Calculated properties

formula, symmetry, case, functional, atomic volume [Å3/atom], experiment
monoclinic Mg1 Mo1 O4, No. 15, -, rVV10, 12, "Mg1 Mo1 O4 (C2/m): volume 13.23 Å³/atom (293 K, diffraction)"
rhombohedral S1 Sb4 Te2, No. 166, -, HSE06+D3(BJ), 28, -
orthorhombic Au2 Ga1 Sn2, No. 36, -1.2% axial strain in the [010] direction, DFT (PBEsol), 24, -
trigonal Hf2 N4 Zr3, No. 164, (0001) in-plane biaxial strain of -1.5%, r2SCAN-L, 13, -
tetragonal Mg3 O6 Sn2 Zn1, No. 99, external pressure of 6 GPa, HSE06+D3, 14, -
ZrRhAgSn, F-43m, -, MS1, 18, -
cubic Al2 Ca6 O1, No. 225, -, SevenNet-l3i5 (machine-learned potential), 26, -
trigonal Ca3 Ni4 Sr1, No. 156, -, DFT (PBEsol), 25, -